r2SCAN+rVV10 gives rock-salt potassium bromide (#225) a crystallographic density D_x of 2.83 g/cm3 and a cohesive energy of 3.18 eV/atom. Experimentally, KBr (Fm-3m) has a density of 2.75 g/cm³ (rocksalt) and a cohesive energy of 142 kcal/mol (six-coordinate structure). HSE06 hybrid DFT predicts that Zn2BeTe3 (Imm2) has a calculated VBM–CBM gap of 2.8 eV. r2SCAN meta-GGA gives La2Co2Ga (#15) a largest atomic magnetic moment of 1.07 μB, a spontaneous magnetization of 0.00 T, a magnitude of the spin polarisation of the Fermi-level density of states of 0.0 % and an E(lowest non-FM order) − E(FM) of -8 meV per magnetic atom. Our DFT code (r2SCAN) gives GeO2, doped with 10^19.3 cm⁻³ Ga, grown at 1300 °C with anion share 1 and 10^−0.5 bar of hydrogen, annealed at 1100 °C (remark: hydrogen from H2 or its compound with the anion, whichever gives it the lower chemical potential) a Fermi level E_F at T = 300 K of 0.0544 eV, an E_A − E_V of 0.112 eV, a log₁₀(compensating charge density/cm⁻³) of 12.71, a log₁₀ of the solute saturation concentration in cm⁻³ of 20.78 and a solute supersaturation Δμ of -0.997 eV. HSE06, with the vacuum from r2SCAN+rVV10 predicts that the (100) surface of PbZrSi2O8 (Pmma) (against: GaN) has an ionization energy (HSE06) of 9.03 eV and a HSE06 electron affinity of 6.06 eV. r2SCAN meta-GGA gives the Y2MgNi2 (110) surface (#127) (spin-unpolarized) a surface energy σ of 1.2 J/m2. r2SCAN meta-GGA predicts that OsRh2Ir2 (#194) has a crystallographic density D_x of 18.51 g/cm3, a ΔE vs. competing phases of 18 meV/atom, a cohesive energy of 6.65 eV/atom and a DOS(E_F) of 0.94 per eV per atom. r2SCAN meta-GGA predicts that BaPtCd (P4/nmm) has a crystallographic density D_x of 9.01 g/cm3, a cohesive energy of 3.59 eV/atom and a DOS(E_F) of 0.22 per eV per atom. Our DFT code (r2SCAN) gives GaSe with 10^17.9 zinc dopant atoms per cubic centimetre, synthesized at 900 °C with the anion share set to 0.7 (remark: in holes, at the solubility limit) a log10 of the doping limit in cm⁻³ of 17.96. r2SCAN meta-GGA predicts that the CaScGe (001) surface (#139) has a surface energy σ of 0.6 J/m2. HSE06 defect energies in mass action gives aluminum-doped zinc-blende SiC (N_Al = 10^19.2 cm⁻³, T_growth = 1600 °C, anion share = 1) a log10 p (cm^-3) of 18.98 and a solute supersaturation Δμ of -0.225 eV. DFT (PBE) predicts that the (101) surface of Lu3Zr (I4/mmm) has a surface energy σ of 1.2 J/m2. r2SCAN+rVV10 gives RuAsSe (#14) a formation energy of -0.6 eV/atom. r2SCAN meta-GGA predicts that Ba3Te2O9 (#194) has a magnetic moment per atom of 0.0 μB per atom. Our DFT code (r2SCAN) gives cubic BN doped with beryllium to a concentration of 10^18.5 cm⁻³ and grown at 1600 °C, anion share 1 and a hydrogen pressure of 10^0 bar (remark: hydrogen from H2 or its compound with the anion, whichever gives it the lower chemical potential; an upper limit) a log₁₀(compensating charge density/cm⁻³) of 12. r2SCAN+rVV10 predicts that BeIn2S4 (P21/m) has a magnetic moment per atom of 0.0 μB per atom. r2SCAN meta-GGA gives Ni2Cu3Zn (#99) a formation energy of 0.0 eV/atom. r2SCAN meta-GGA gives YPt3Ge (P4mm) a formation energy of -1.0 eV/atom. r2SCAN+rVV10 predicts that HfNF (Fmmm) has a volume of 13 A^3/atom. RPBE harmonic vibrations predicts that Pd on Pt(111) at 150 °C has a M–CO stretching frequency of atop CO of 444 cm-1. VASP (PBEsol with hybrid band edges) predicts that MoS2, doped with 10^19 cm⁻³ Nb, grown at 475 °C with anion share 0.1 has a log10 p (cm^-3) of 17.83, an E_A − E_V of 0.177 eV and a solute supersaturation Δμ of 0.0414 eV. r2SCAN+rVV10 gives the CuGaSiSe4 (100) surface (#82) an electron affinity E_ea calculated with a semilocal XC functional of 4.11 eV and a semi-local DFT ionization potential (IP) of 6.04 eV. r2SCAN+rVV10 predicts that Ba3Al2Si2H4 (R-3m) has a crystallographic density D_x of 3.83 g/cm3 and a cohesive energy of 3.55 eV/atom. VASP (PBE) predicts that NV⁻ in diamond with cap Si+Si at (+2, +2, 0)% strain has a D of 2395 MHz, a rhombic ZFS parameter of 545 MHz, a Fermi contact hyperfine coupling a of ¹³C at C1 of 84.4 MHz and a dipolar coupling constant b for ¹³C on site C1 of 29.2 MHz. DFT (PBEsol) gives ⅓ CN + ⅓ F + ⅓ P on the C face of 3C-SiC(111) a ΔE of the grafting reaction of 0.550 eV per site. r2SCAN+rVV10 gives LiVF6 (#148) a magnetic moment per atom of 0.0 μB per atom. r2SCAN meta-GGA predicts that Pd4Zn (#87) has a volume of 15 A^3/atom. r2SCAN meta-GGA predicts that the Ta2Co (101) surface (#140) (spin-unpolarized) has a vacuum work function of 4.3 eV. DFT (PBE) predicts that thorium monosilicide (#63) has a volume of 24 A^3/atom. In the lab, ThSi (Pnma) shows a volume of 24.08 Å³/atom (diffraction). Our DFT code (PBEsol) predicts that Si: the Si(001) surface with 1 Br, 1 Cl, 1 Si and 1 H added, structure 3d7312 has an energy referenced to the starting point of -0.32 eV. DFT (PBEsol) predicts that lithium molybdate (#14) has a volume of 13 A^3/atom. In the lab, Li2MoO4 (R-3) shows a volume of 13.49 Å³/atom (150 K, diffraction). HSE06, with the vacuum from r2SCAN+rVV10 gives the (11-20) surface of Ga2SeS (R3m) an ionization energy (HSE06) of 5.24 eV and a hybrid-functional (HSE06) electron affinity at the most stable facet of 3.33 eV.